Calculated properties

Q: What does HSE06+D3(BJ) give for SeO₂ (P4₂/mbc) (biaxially strained by -3% in the (001) plane)?
A: The computed Eg (direct) is 5.352 eV, the ΔE vs. the undeformed cell is 5.758 meV per atom and the average in-plane stress (σxx + σyy)/2 (tensile > 0) is -2.382 GPa.

Task: estimate the PBEsol result for InAl₂P₃ (P3m1) (biaxially strained by +1% in the (0001) plane).
Answer: computed Eg (direct) 1.796 eV

Task: estimate the GW (G₀W₀@r²SCAN) result for AgInTe₂ (I4̄2m) (under biaxial strain of +1% in the (110) plane, other dimensions fixed).
Answer: computed Eg (direct) 1.840 eV
Experimentally, unstrained AgInTe2 (I-42d) has a smallest direct gap of 1.12 eV (300 K, absorption).

Task: estimate the HSE06 result for LaSbO₄ (I4₁/a).
Answer: computed Eg (direct) 4.586 eV

Q: What does r²SCAN0 give for ZrSe₂ (R3̄m) (under an applied pressure of 4 GPa)?
A: The computed Eg (direct) is 2.466 eV.
As measured, ZrSe2 (P-3m1) at ambient pressure has a smallest direct gap of 1.61 eV.

Q: What does HSE06 give for NaAgPtF₆ (P312) (remark: doubtful: two programs disagree under PBEsol)?
A: The computed Eg (direct) is 4.268 eV.

Q: What does HSE06 give for Mg₂Ga₂O₅ (R3m)?
A: The computed Eg (direct) is 4.235 eV.

Task: estimate the r²SCAN0 result for gamma-CsPbI3 (Pnma) (-0.8% uniaxial strain along [100]).
Answer: computed Eg (direct) 4.164 eV

Task: estimate the DD-r²SCANH result for AlSCl (C2/m).
Answer: computed Eg (direct) 6.306 eV

Q: What does M06-2X give for GaAlAs₂ (P2/m)?
A: The computed Eg (direct) is 2.837 eV.

Q: What does HSE12s give for WSiO₄ (I4₁md) (in the unit cell of RuWO₄) (remark: doubtful)?
A: The computed Eg (direct) is 1.153 eV.

Task: estimate the r2SCAN result for Pb₄SSe₂Te (P4/mmm).
Answer: computed Eg (direct) 0.387 eV

Q: What does HISS give for HfTi₂S₄Se₂ (P3̄m1)?
A: The computed Eg (direct) is 1.210 eV.

Task: estimate the r2SCAN result for BaYTe₂F (P4/mmm) (in the unit cell of BaYSe₂F).
Answer: computed Eg (direct) 1.194 eV

Q: What does vdW-DF-cx give for TlVBr₆ (C2/m)?
A: The computed Eg (direct) is 0.421 eV.

Q: What does CAM-B3LYP give for HfZrSnS₆ (Cm) (biaxially strained by +1% in the (001) plane)?
A: The computed Eg (direct) is 4.928 eV.

Q: What does LDA give for CsRb₃Se₂ (P4̄m2)?
A: The computed Eg (direct) is 1.527 eV.

Q: What does HSE06 give for MgCdS₂ (P4̄m2) (biaxially strained by -1.2% in the (001) plane)?
A: The computed Eg (direct) is 3.013 eV.

Q: What does B3LYP give for Sc₄Al₃GaO₁₂ (P1̄)?
A: The computed Eg (direct) is 6.870 eV.

Q: What does LDA give for Al₂TeSe₄ (I4/m)?
A: The computed Eg (direct) is 1.809 eV.

Task: estimate the r2SCAN result for LiY₂AuO₂Te₂ (P4̄m2).
Answer: computed Eg (direct) 1.643 eV

Q: What does GW (G₀W₀@r²SCAN) give for SiC (Pmm2)?
A: The computed Eg (direct) is 1.415 eV.
Experiment gives SiC (3C, F-43m) a smallest direct gap of 6.0 eV (298 K).

Task: estimate the r²SCAN0 result for BaCaCdSe₃ (Cmcm) (in the unit cell of BaCaCdS₃).
Answer: computed Eg (direct) 3.907 eV

Task: estimate the r²SCAN+SOC result for Ba2LaTaO6 (R-3) (+1.2% biaxial strain in the (10-10) plane).
Answer: computed Eg (direct) 4.239 eV

Q: What does r²SCAN+D3(BJ) give for InSe (C2/m) ([001] axis strained uniaxially by -1.5%) (remark: doubtful: it relaxed to a cell whose proportions differ from the given one's by over 8%)?
A: The computed Eg (direct) is 1.587 eV.
Measurements on unstrained InSe (layered) find a smallest direct gap of 1.42 eV (optical).

Task: estimate the HSE06 result for Be2SnGeAs4 (I-4) (-1% biaxial strain in the (001) plane).
Answer: computed Eg (direct) 1.605 eV, ΔE vs. the undeformed cell 1.860 meV per atom and average in-plane stress (σxx + σyy)/2 (tensile > 0) -1.442 GPa

Q: What does GW (G₀W₀@PBEsol) give for CsK₄H₅ (C2/m) (biaxially strained by -1.5% in the (001) plane)?
A: The computed Eg (direct) is 5.088 eV.

Task: estimate the GW (G₀W₀@r²SCAN) result for Ag₂MgGeSe₂Te₂ (C2) (in the unit cell of Ag₂CdGeSe₂Te₂).
Answer: computed Eg (direct) 1.021 eV

Q: What does GW (G₀W₀@r²SCAN) give for K₂Cd₂OSe₂ (C2/m) (biaxially strained by -3% in the (010) plane)?
A: The computed Eg (direct) is 2.632 eV.

Q: What does PBE0-1/3 give for SrCo2P2 (P3221)?
A: The computed Eg (direct) is 1.764 eV.

Task: estimate the HISS result for Mn₂SiSe₄ (Cmmm) (remark: doubtful).
Answer: computed Eg (direct) 1.637 eV

Task: estimate the HSE06 result for ScAl₄P₃Se₃ (Pmm2).
Answer: computed Eg (direct) 1.350 eV